Calculations on NbCrN$_{2}$ (R-3m) (P = 20 GPa) with PBEsol yield a magnetization M of 0.4 Bohr magnetons per atom. Calculations on PdCoMn$_{2}$ (P4/mmm) with r2SCAN yield a magnetization M of 2.3 Bohr magnetons per atom. With PBEsol, we obtain for CoFe2O4 (Fd-3m) (+0.5% biaxial strain in the (001) plane) a magnetization M of 0.7 Bohr magnetons per atom. Experiment gives unstrained CoFe2O4 (spinel, Fd-3m) a saturation moment per atom of 0.529 μB. Calculations on SnVSr$_{2}$S$_{6}$ (P-3m1) with LAK yield a magnetization M of 0.1 Bohr magnetons per atom. With PBEsol, we obtain for CrN (I4/mmm) (-1.2% biaxial strain in the (100) plane) a magnetization M of 0.0 Bohr magnetons per atom. Calculations on MnCr$_{4}$Li$_{5}$O$_{10}$ (R-3m) with PBE+U yield a magnetization M of 0.8 Bohr magnetons per atom. With r2SCAN, we obtain for monoclinic MnSb$_{2}$S$_{4}$ (biaxially strained by +1.5% in the (001) plane, cell otherwise fixed) a magnetization M of 0.7 Bohr magnetons per atom. Calculations on Mn$_{15}$Cr$_{8}$B$_{6}$ (Fm-3m) with PBE yield a magnetization M of 0.1 Bohr magnetons per atom. With r2SCAN, we obtain for CoFe$_{2}$Mn$_{2}$ (Cm) (biaxially strained by +3.6% in the (001) plane, cell otherwise fixed) (remark: doubtful) a magnetization M of 2.6 Bohr magnetons per atom. With PBEsol, we obtain for CoNiO$_{2}$ (R-3m) (same cell size and shape as PtCoO$_{2}$) a magnetization M of 0.1 Bohr magnetons per atom. Calculations on Co$_{2}$YF$_{8}$ (I-42m) with r2SCAN yield a magnetization M of 0.0 Bohr magnetons per atom. Calculations on Sn$_{4}$Nb$_{6}$EuGe (R-3m) with PBE+U yield a magnetization M of 0.6 Bohr magnetons per atom. Calculations on V2Ir3Cu3 (P-4m2) with BLYP yield a magnetization M of 0.2 Bohr magnetons per atom. Calculations on ilmenite FeTiO$_{3}$ with revTPSS yield a magnetization M of 0.8 Bohr magnetons per atom. Calculations on LaVO3 (Pnma) (-0.5% biaxial strain in the (001) plane) with PBE yield a magnetization M of 0.4 Bohr magnetons per atom. Calculations on dysprosium oxychloride (DyOCl) (Cmme) with PBE yield a magnetization M of 0.0 Bohr magnetons per atom. As measured, DyOCl (tetragonal PbFCl-type, P4/nmm) has a saturation moment per atom of 3.067 μB (single crystal, in a saturating field, along a, 2 K, magnetometry). Calculations on Ge2V3C3Sn2 (P3m1) (on the lattice of Ge2Si3C3Sn2) with PBE yield a magnetization M of 0.1 Bohr magnetons per atom. Calculations on MgGd2Ge2 (P4/mbm) (+1% biaxial strain in the (100) plane) with LDA (VWN) yield a magnetization M of 2.8 Bohr magnetons per atom. Calculations on GdNaO$_{2}$ (I4$_{1}$/amd) (biaxially strained by +2% in the (001) plane) with LDA+U yield a magnetization M of 1.8 Bohr magnetons per atom. Calculations on Ti$_{2}$GaCuO$_{6}$ (P4/mmm) with PBEsol+U yield a magnetization M of 0.0 Bohr magnetons per atom. With revPBE, we obtain for Fe$_{4}$NbSc (P-6m2) (P = 2.5 GPa) a magnetization M of 1.0 Bohr magnetons per atom. When Sc0.5Nb0.5Fe2 (alloy, P63/mmc) at ambient pressure is measured, the saturation moment per atom is 0.1433 μB (4 K, magnetometry). Calculations on Mn$_{2}$RbCs$_{2}$F$_{7}$ (I4/mmm) with r2SCAN yield a magnetization M of 0.0 Bohr magnetons per atom. With PBE+U, we obtain for VFeRbF$_{6}$ (Imma) a magnetization M of 0.0 Bohr magnetons per atom. With PBE, we obtain for CrTiCN (R3m) (remark: not the ground state) a magnetization M of 0.4 Bohr magnetons per atom.